Computed values

[TM] Hg5 Mg1 S2 Te4 in P3m1, #156: volume = 31.4 Å³/atom
[WC] Ba1 O6 Te1 W1 in P3, #143: ΔH_f = -2.11 eV per atom
[LDA] Cl5 Cs2 In1 in P4/mmm, #123 (remark: doubtful: it includes the strain energy of another functional's geometry): ΔH_f = -1.82 eV per atom
[HSE06] Cu3 Ga1 Ti2 in Cmmm, #65: net spin moment = 0.54 Bohr magnetons per atom
[PET-OMat-S (machine-learned potential)] Hf1 Mo8 in I4/mmm, #139: G_VRH = 96.74 GPa, E_Hill = 253.9 GPa, elastic stiffness constant C11 = 381.3 GPa, elastic stiffness constant C12 = 148.6 GPa, elastic stiffness constant C13 = 143.4 GPa, elastic stiffness constant C33 = 399.4 GPa
[HSE12s] Br2 O1 Pu2 S1 in P-4m2, #115: net spin moment = 1.67 Bohr magnetons per atom
[LAK] Ba2 O2 Sn1 Te2 in P2_1/m, #11: effective mass of electrons = 0.57 m_0
[AM05] Ag1 Cu1 F2 Pb2 S2 in P-4m2, #115: harmonic mean of the directional hole effective masses = 0.780 m_0
[CHGNet 0.3.0 (machine-learned potential)] C5 Mo3 V1 W1 in Amm2, #38, ε_[001] = +1%, uniaxial: strain energy = 0.862 meV per atom, uniaxial stress σ (positive in tension) = 2.604 GPa
[PBEsol] CrNi3 in Pmmm, +1% biaxial strain in the (001) plane: a-axis lattice constant = 2.469 angstrom, length of lattice vector b = 3.549 angstrom, unit cell dimension c = 4.838 angstrom, mass per unit volume = 8.932 g/cc, mean distance to the closest neighbouring atom = 2.409 angstrom, distance from nickel to the closest atom in its first coordination shell = 2.398 angstrom
[PBEsol+D3(BJ)] NiAs-type AuSn: D(E) averaged from about 0.2 eV below to about 0.2 eV above E_F = 0.323 states/eV per atom, mean carrier speed at the Fermi energy = 11.61 10⁵ m/s
[LC-ωPBE] Fe1 La3 O6 in Cmc2_1, #36: threshold energy for strong absorption (10 per micrometer) = 10.64 eV, optical reflectance for 589 nm light = 6.698 %, RI at 589 nm = 1.698, optical constant k at λ = 589 nm = 0.000, RI at 193 nm = 1.791, optical constant k at λ = 193 nm = 0.000
[PBEsol] Cu3 Ge1 P6 Si2 in C2, #5: D(E) averaged from about 0.4 eV below to about 0.4 eV above E_F = 0.315 states/eV per atom
[PBEsol] C4 Ta1 W2 Zr1 in C2/m, #12: volume = 10.9 Å³/atom
[r2SCAN] Nb1 Ni4 in I4/m, #87: ΔH_f = -0.17 eV per atom
[r2SCAN] Fe2 O6 Sr1 in P6_3/mcm, #193 (remark: not the ground state): net spin moment = 0.67 Bohr magnetons per atom
[HSE06] Al1 Po2 Tl1 in I4/mcm, #140: ΔH_f = -0.40 eV per atom
[PET-OMAD-S (machine-learned potential)] Al7 As6 Ga1 P2 in Pm, #6: ΔH_f = -0.44 eV per atom
[LDA] Cu1 Fe2 Ni2 Ru1 in C2, #5, parallel spin alignment: maximum local spin moment = 1.977 μB
[HISS] Co2 Ni1 Ta1 in I-4m2, #119: net spin moment = 0.67 Bohr magnetons per atom
[LAK] Au4 Cd3 Sc2 in P-3m1, #164: D(E) averaged from about 0.2 eV below to about 0.2 eV above E_F = 0.490 states/eV per atom
[PBEsol] Fe2 Mn6 Pd1 in C2/m, #12, ε_biax = -0.8% in the (001) plane (remark: not the ground state; doubtful): D(E) averaged from about 0.2 eV below to about 0.2 eV above E_F = 1.208 states/eV per atom, DOS spin polarization near E_F = 1.25 %, maximum local spin moment = 1.910 μB, strain energy = 1.806 meV per atom, mean in-plane stress σ_∥ (positive = tensile) = -3.326 GPa
[OFR2] orthorhombic dimolybdenum carbide, biaxially strained by +1.5% in the (100) plane, cell otherwise fixed: theoretical E_g = 0.00 eV; vs experiment: unstrained Mo2C (Pbcn): band gap = 0 eV (a metal, no gap)
[r²SCAN+D3(BJ)] Ti4S2Se5Te in P3m1: ΔH_f = -1.31 eV per atom
[HISS] palladium(II) chloride (PdCl2) in Pa-3, #205: theoretical E_g = 0.00 eV
[PBEsol] Ag6 Br1 O5 P1 in F-43m, #216: volume = 15.9 Å³/atom
[PBEsol] MnPt9Au2 in P4/mmm: volume = 15.1 Å³/atom
[MACE-MPA-0 (machine-learned potential)] B1 Pd2 Rh4 Sc2 in I4/mmm, #139: volume = 14.7 Å³/atom
[HSE06] Ba1 O6 Pb1 Ru1 Sr1 in F-43m, #216 (remark: not the ground state): volume = 14.5 Å³/atom
[HSE06] Au5 Mg1 Zn2 in I4/mmm, #139 (remark: doubtful: it includes the strain energy of another functional's geometry): ΔH_f = -0.32 eV per atom
[PET-OMAD-S+D3(BJ) (machine-learned potential)] double perovskite LiLa2TaO6, shear strain of +1.2% between the [100] and [010] directions: strain energy = 0.294 meV per atom, shearing stress = 0.601 GPa
[HSE06] Ni1 Pd1 Si1 in P4/nmm, #129, keeping the PdNiGe lattice: D(E) averaged from about 0.2 eV below to about 0.2 eV above E_F = 0.127 states/eV per atom